According to r²SCAN, tetragonal TiScCN (P4/mmm) has a density of 4.59 g/cm³, a cohesive energy of 6.76 eV/atom and a states at Fermi level of 0.069 per eV per atom.
According to r²SCAN+rVV10, trigonal HfSc2MnSe6 (P-31m) has a calculated band gap of 0.73 eV.
According to r²SCAN+U, CuVO3 (Im-3) has a density of 5.68 g/cm³, an energy above competing phases of 68 meV/atom and a states at Fermi level of 0.07 per eV per atom.
According to r²SCAN, Y5C3As (Cmcm) has a net moment of 0.00 μB per atom.
According to r²SCAN+U, monoclinic Cr2Al2FeCu5O10 (C2/m) has a bulk modulus of 174 GPa.
At the r²SCAN level, orthorhombic InAu3Rb2 (Pmma) shows a density of 8.38 g/cm³, an energy above competing phases of -42 meV/atom, a cohesive energy of 2.74 eV/atom and a states at Fermi level of 0.10 per eV per atom.
At the r²SCAN+U level, Cu2OCl2 (Fddd) shows a lead of the best altermagnetic order over the best other of -3.1 meV per magnetic atom.
According to r²SCAN+rVV10, tetragonal Mn2Zn6As2Te5 (P42/nmc) has a density of 5.64 g/cm³, an energy above competing phases of 16 meV/atom and a cohesive energy of 2.84 eV/atom.
At the GGA-PBEsol level, a tetragonal Th4Cr3N8(001) slab (I4/mmm) shows a work function of 2.53 eV.
At the r²SCAN+rVV10 level, PdGa2Se4 (C2/m) shows an energy of formation of -0.54 eV per atom.
At the r²SCAN level, the (101) surface of Cs2ZnGe4S10 (I-4) shows a surface energy of 0.18 J/m².
According to r²SCAN+U, the (010) surface of Fe3RhO6 (Cm) has a surface energy of 1.84 J/m².
According to r²SCAN+rVV10, hexagonal Ta2HfO7 (P63/m) has a density of 8.67 g/cm³, an energy above competing phases of 153 meV/atom and a cohesive energy of 7.53 eV/atom.
At the r²SCAN level, monoclinic Ga2GeO5 (P2/m) shows a density of 5.78 g/cm³, an energy above competing phases of 9 meV/atom and a cohesive energy of 4.95 eV/atom. Experimentally, Ga2GeO5 (Pnnm) has a density of 4.98 g/cm³.
At the r²SCAN+U level, HgSc8Cr8F48 (F-43m) shows a volume of 14.9 Å³ per atom.
According to GGA-PBEsol, hexagonal Ta2ZrN2 (P63/mmc) has a shear modulus of 137.1 GPa and a Young's modulus of 354 GPa.
According to r²SCAN, Sn4C (P6/m) has a volume of 24.5 Å³ per atom.
According to r²SCAN, tetragonal PdFe6 (I4/mmm) has a net moment of 2.44 μB per atom.
According to r²SCAN+rVV10, PbIn4Te3 (I4/mcm) has a density of 7.13 g/cm³, an energy above competing phases of 71 meV/atom, a cohesive energy of 2.92 eV/atom and a states at Fermi level of 0.06 per eV per atom.
At the HSE level, orthorhombic Ti2CuLa2O8 (Cmmm) shows an energy of formation of -2.91 eV per atom.
At the r²SCAN+U level, Ag2CoAlF7 (C2/c) shows a net moment of 0.00 μB per atom.
At the HSE level, monoclinic BiNbO4 (bismuth niobate) (P21) shows a calculated least direct gap of 4.15 eV and a calculated band gap with spin-orbit coupling of 3.54 eV. When BiNbO4 (P-1) is measured, the band gap is 3.36 eV (powder, diffuse reflectance). When BiNbO4 (Pnna) is measured, the optical gap is 3.08 eV (at an unstated temperature, by diffuse reflectance, on a polycrystal).
According to r²SCAN, BaGe2 (P4332) has a volume of 27.9 Å³ per atom. Experimentally, BaGe2 (I41/amd) has a volume of 27.93 Å³/atom (diffraction).
According to r²SCAN, orthorhombic CaCN2 (calcium cyanamide) (Pnnm) has a calculated least direct gap of 4.72 eV.